1. In3GaSe4 [P3m1], -1% uniaxial strain along [0001]: PET-OMAD-S+D3(BJ) (machine-learned potential) lowest zone-center optical phonon frequency (negative if imaginary) 23.32 cm⁻¹
2. orthorhombic O24 V1 Zr11 [Pmm2], (001) in-plane biaxial strain of +3%: CHGNet 0.3.0+D3(BJ) (machine-learned potential) E_strain 24.73 meV/atom, mean biaxial stress (tension positive) 11.05 GPa
3. tetragonal Au1 Se1 Tl1 [P4/mmm], P = 15 GPa: PW91 cell volume per atom 23.8 Å³/atom
4. orthorhombic ordered Zr0.25Ti0.75Si [Pmm2]: r2SCAN+rVV10 theoretical bandgap energy 0.00 eV
5. tetragonal C1 Hf1 N2 W2 [I4/mmm]: MACE-MPA-0 (machine-learned potential) (remark: without LO-TO splitting) maximum zone-center phonon frequency (no LO-TO splitting) 525 cm⁻¹
6. C15 TiCo2: DFT-PBE cell volume per atom 12.2 Å³/atom [measured: volume 12.55 Å³/atom (diffraction)]
7. CaMg2Sb2 [P-3m1], +0.75% biaxial strain in the (0001) plane: DFT-PBEsol cell volume per atom 28.1 Å³/atom [measured: unstrained CaMg2Sb2 (P-3m1): volume 28.51 Å³/atom (diffraction)]
8. trigonal Co2 Rh1 Ru1 [P3m1]: SevenNet-l3i5 (machine-learned potential) Voigt–Reuss–Hill shear modulus 79.57 GPa, isotropic Young's modulus in the Voigt–Reuss–Hill (VRH) scheme 215.6 GPa, C11 341.9 GPa, C12 198.1 GPa, C13 182.8 GPa, C33 427.4 GPa
9. trigonal ordered Bi2Se0.5S0.5 [P-3m1]: rev-vdW-DF2 cell volume per atom 30.1 Å³/atom
10. Mg3Zn5O8 [Pm], Pm order with 42% unlike pairs: DFT (LDA) cell volume per atom 11.5 Å³/atom
11. rhombohedral Co4 Fe2 In1 Si1 [R-3m]: DFT-PBE net spin moment 1.33 μ_B/atom
12. hexagonal Ba1 Bi1 Li1 [P-62m], +2% strain along [0001], no Poisson relaxation: DFT-PBE (remark: without LO-TO splitting) maximum zone-center phonon frequency (no LO-TO splitting) 236 cm⁻¹